Compound & Space group & experiment & Functional & Volume [Å³/atom] \\
\hline
scheelite-type CaMoO4 & I4_1/a & volume 12.99 Å³/atom (298 K, diffraction) & RPBE & 14.2 \\
B2 NiAl & Pm-3m & volume 11.96 Å³/atom (diffraction) & r2SCAN+D3 & 11.6 \\
Heusler Ni2MnSn & Fm-3m & volume 13.85 Å³/atom (diffraction) & PET-OMat (a learned potential that was trained on PBE), at its own relaxed structure and not DFT's & 13.8 \\
NiCr2O4 & Fd-3m & volume 10.24 Å³/atom (302 K, diffraction) & r2SCANh & 10.2 \\